Th2N2S (P-3m1): theory against experiment

### Lattice constant c
| source | value | notes |
|---|---|---|
| expt. | 6.912 Å | hexagonal La2O3 type |
| expt. | 6.92 Å | Ce2O2S type, X-ray diffraction |
| HSE06 hybrid DFT | 6.922 Å | calculated |
| r2SCAN meta-GGA | 6.953 Å | calculated |

### Density
| source | value | notes |
|---|---|---|
| expt. | 9.04 g/cm³ | Ce2O2S type, X-ray density, X-ray diffraction |
| HSE06 hybrid DFT | 9.07 g/cm³ | calculated |
| r²SCANh | 8.98 g/cm³ | calculated |
| r2SCAN meta-GGA | 8.96 g/cm³ | calculated |
| GGA-PBE | 8.96 g/cm³ | calculated |
| r²SCAN+rVV10 | 9.04 g/cm³ | calculated |

### Lattice constant a
| source | value | notes |
|---|---|---|
| expt. | 4.008 Å | X-ray diffraction |
| expt. | 3.996 Å | hexagonal La2O3 type |
| HSE06 hybrid DFT | 4.002 Å | calculated |
| r2SCAN meta-GGA | 4.017 Å | calculated |